Within rSCAN, Al4PAs2Sb (No. 25) (+0.8% uniaxial strain along [100]) is found to have an atomic volume of 23.8 Å^3/atom.
PtAu (No. 221) was studied in PBE, where its DOS within ~0.2 eV of E_F equals 0.759 states/eV per atom, its avg. Fermi velocity v_F equals 4.251 10⁵ m/s, its isotropic shear modulus μ (Hill approximation) equals 29.07 GPa, its E_VRH equals 82.89 GPa, its energy relative to the P-6m2 phase equals 73.61 meV per atom and its VRH Poisson's ratio equals 0.426.
Within TPSS, RuCoCdAl (P4mm) is found to have a DOS within ~0.2 eV of E_F of 0.965 states/eV per atom, an avg. Fermi velocity v_F of 2.980 10⁵ m/s, a degree of spin polarisation around E_F of -49.56 % and a highest spin magnetic moment among all atomic sites of 0.937 Bohr magnetons.
Within LAK, SnGe3Se4 (Pm) (+3.38% shear strain between [010] and [001]) is found to have a theoretical lowest direct bandgap of 1.220 eV.
Within PBEsol, Ca2N (calcium subnitride) (No. 166) (on the lattice of Sr2N) is found to have an average distance from each atom to its closest neighbor of 2.506 Å and a ⟨d⟩ from the Ca site to its 3 NNs of 2.506 Å.
AsBN2 (No. 160) was studied in LDA (remark: doubtful: it includes the strain energy of another functional's geometry), where its E_form equals -0.27 eV atom⁻¹.
CsKGe2Cl6 (No. 123) was studied in HSE06@PBE, where its theoretical lowest direct bandgap equals 1.069 eV.
ordered Zr0.2Ti0.8N (No. 71) (at 6 GPa) was studied in PBEsol, where its DOS within ~0.2 eV of E_F equals 0.382 states/eV per atom.
PtNi7Si8 (Cm) (at 5 GPa) was studied in rev-vdW-DF2, where its DOS within ~0.4 eV of E_F equals 0.279 states/eV per atom.
In6P5As (C222) was studied in GFN1-xTB (tight binding), where its atomic volume equals 26.8 Å^3/atom.
10H-SiC (P3m1) (+2.4% uniaxial strain along [1-100]) was studied in r2SCAN, where its direction-averaged hole mass m_h (harmonic mean) equals 0.633 m₀, its strain-induced change in total energy equals 8.986 meV per atom and its uniaxial stress (tension positive) equals 11.62 GPa. When SiC (6H, P63mc) is measured, the hole mass is 1 m_e (p-type, Hall measurements).
Within PBEsol+D3(BJ), quartz (silicon(IV) oxide) (No. 154) (-2.4% biaxial strain in the (0001) plane) is found to have a conduction-band effective mass of 0.68 m₀. As measured, SiO2 (amorphous) has an electron mass of 0.5 m_e (film, tunnelling effective mass, thermally grown thin oxide, Fowler-Nordheim tunnelling).
Within HSEsol, ordered Ga0.5Al0.5As (No. 156) is found to have a theoretical lowest direct bandgap of 1.646 eV.
Within PBEsol, EuMn2P2 (P-3m1) is found to have a theoretical VBM–CBM gap of 0.00 eV. Measurements on EuMn2P2 (trigonal CaAl2Si2-type, P-3m1) find a band gap of 0.68 eV (single crystal, 300 K, FTIR transmission).
ordered CdSe0.2Te0.8 (No. 82) (+4.5% uniaxial strain along [110]) was studied in PBEsol, where its atomic volume equals 32.9 Å^3/atom.
ordered HgS0.5Se0.5 (No. 156) was studied in PET-OMAD-S (machine-learned potential), where its softest optical mode frequency at q = 0 (negative if unstable) equals 20.39 cm⁻¹.
Al2Cu (P-3m1) was studied in RPBE, where its theoretical VBM–CBM gap equals 0.00 eV. Experiment gives Al2Cu (Al2Cu type, I4/mcm) a band gap of 0 eV (a metal, no gap).
RhSi (P21/c) (-3.6% uniaxial strain along [001]) was studied in PBE, where its distance from Si to its farthest first-shell neighbor equals 2.849 Å and its strain averaged over the two transverse directions equals 0.746 %.
Within PBEsol, TiRuIrAl (P4mm) (+3.6% biaxial strain in the (110) plane) is found to have an atomic volume of 14.4 Å^3/atom.
MnPt2Ni9 (P4/mmm) was studied in PET-OMat-S (machine-learned potential), where its isotropic shear modulus μ (Hill approximation) equals 86.53 GPa, its E_VRH equals 225.6 GPa, its C11 equals 263.5 GPa, its C12 equals 157.5 GPa, its C13 equals 154.4 GPa and its C33 equals 260.7 GPa.
Within GFN1-xTB (tight binding), Ag2I3 (No. 167) is found to have a DOS within ~0.2 eV of E_F of 1.025 states/eV per atom, a C11 of 58.92 GPa, a C12 of 52.73 GPa, a C13 of 44.31 GPa, a C33 of 57.08 GPa and a C44 of -26.58 GPa.
Pt2VPdGe2Si2 (No. 6) was studied in AM05 (remark: doubtful: it includes the strain energy of another functional's geometry), where its E_form equals -0.45 eV atom⁻¹.
Within r2SCAN, ZrN (zirconium(III) nitride) (No. 194) (-1% biaxial strain in the (11-20) plane) (remark: without LO-TO splitting) is found to have a maximum zone-center phonon frequency (no LO-TO splitting) of 644 cm⁻¹.
Within LDA, TiGeSi (No. 43) (at 4.5 GPa) is found to have a theoretical VBM–CBM gap of 0.00 eV.